DFT results

Calculations on Ti5W4Al in P4/mmm with SevenNet-l3i5 (machine-learned potential) yield an average volume per atom of 16.0 A^3/atom.
Calculations on BaIrGeO6 in P312 with MACE-MPA-0 (machine-learned potential) yield an average volume per atom of 15.3 A^3/atom.
With CHGNet 0.3.0+D3(BJ) (machine-learned potential), we obtain for bismuthinite (bismuth trisulfide) (uniaxial strain ε = -2% along [001]) an average volume per atom of 23.1 A^3/atom. Experiment gives unstrained Bi2S3 (Pnma) a volume of 24.91 Å³/atom (diffraction).
With PBEsol, we obtain for Zn2LaBiO6 in R-3 an average volume per atom of 14.2 A^3/atom.
With rSCAN, we obtain for Ca3GeO5 in P-43m an average volume per atom of 14.4 A^3/atom.
With r²SCAN, we obtain for Hf2AlN in R-3m an average volume per atom of 15.6 A^3/atom.
Calculations on AuAg2Te2 in C2/m (under biaxial strain of -2.4% in the (010) plane) with PBEsol yield an average volume per atom of 22.5 A^3/atom.
Calculations on NbPt5Zn2 in I4/mmm (-3% biaxial strain in the (001) plane) with PBEsol yield an average volume per atom of 14.4 A^3/atom.
With r²SCAN, we obtain for silver aluminum diselenide (AgAlSe2) in Amm2 an average volume per atom of 25.0 A^3/atom. In the lab, AgAlSe2 (I-42d) shows a volume of 23.83 Å³/atom (diffraction).
Calculations on VCoGe in Pnma (under biaxial strain of -0.8% in the (001) plane) with MACE-MPA-0 (machine-learned potential) yield an average volume per atom of 12.9 A^3/atom.
With PET-OMat-S (machine-learned potential), we obtain for Mn2Fe4CoNi5 in Pmm2 (uniaxial strain ε = +0.5% along [010]) an average volume per atom of 11.1 A^3/atom.
With HSEsol, we obtain for TaVO4 in Pmc21 an average volume per atom of 12.0 A^3/atom.
Calculations on Mg2ZrAg in I4/mmm with r²SCAN yield an average volume per atom of 20.3 A^3/atom.
Calculations on LuAlTa2O8 in P2 with MACE-MPA-0 (machine-learned potential) yield an average volume per atom of 11.6 A^3/atom.
With WC, we obtain for YCuO3 in Pm-3m an average volume per atom of 10.5 A^3/atom.
With r²SCAN, we obtain for K2CuAuBr6 in I4/mmm an average volume per atom of 30.7 A^3/atom.
With PBEsol, we obtain for Sc2S2Te in Immm (under biaxial strain of +1.5% in the (001) plane) an average volume per atom of 24.5 A^3/atom.
Calculations on In3Ag2Co2Sb3 in P3m1 (under an applied pressure of 2 GPa) with HSE06 yield an average volume per atom of 20.7 A^3/atom.
Calculations on V4CoNi3Si4 in Pmm2 (under an applied pressure of 6 GPa) with PBEsol yield an average volume per atom of 12.8 A^3/atom.
With HSE06, we obtain for MgBe2Zn2S5 in R3m an average volume per atom of 18.1 A^3/atom.
Calculations on AlPt in P4/mmm with SCAN+rVV10 yield an average volume per atom of 13.9 A^3/atom.
Calculations on C2H2N6O4 in P21/c (at 1.5 GPa) with r²SCAN+D3(BJ) yield an average volume per atom of 10.0 A^3/atom. Experiment gives C2H2N6O4 (P21/c) at ambient pressure a volume of 11.47 Å³/atom (293 K, diffraction).
With WC, we obtain for AgInSiSe4 in I-4 an average volume per atom of 24.8 A^3/atom.
With r²SCAN, we obtain for α-PbO2-type magnesium dihydride an average volume per atom of 9.8 A^3/atom. As measured, MgH2 (P42/mnm) has a volume of 10.27 Å³/atom (diffraction).
Calculations on CaAgAl4Ge2 in R-3m with r²SCAN yield an average volume per atom of 20.4 A^3/atom.
With PET-OMat-S+D3(BJ) (machine-learned potential), we obtain for RbK2Cu3P2 in R-3m (uniaxial strain ε = +1.5% along [11-20]) an average volume per atom of 22.8 A^3/atom.
Calculations on GdCuOSe in P4/nmm with r²SCAN yield an average volume per atom of 16.7 A^3/atom.
Calculations on CSe2 in Pnma with rVV10 yield an average volume per atom of 28.1 A^3/atom.
Calculations on W3CrO12 in Cm (under an applied pressure of 20 GPa) with r²SCAN yield an average volume per atom of 12.4 A^3/atom.
With CHGNet 0.3.0 (machine-learned potential), we obtain for Ba2BiTaO6 in R-3 (under an applied pressure of 3 GPa) an average volume per atom of 15.9 A^3/atom.
Calculations on VW2 in I4/mmm with PBEsol yield an average volume per atom of 14.7 A^3/atom.
With r²SCAN, we obtain for Ta2MoPd9 in P4/mmm an average volume per atom of 15.4 A^3/atom.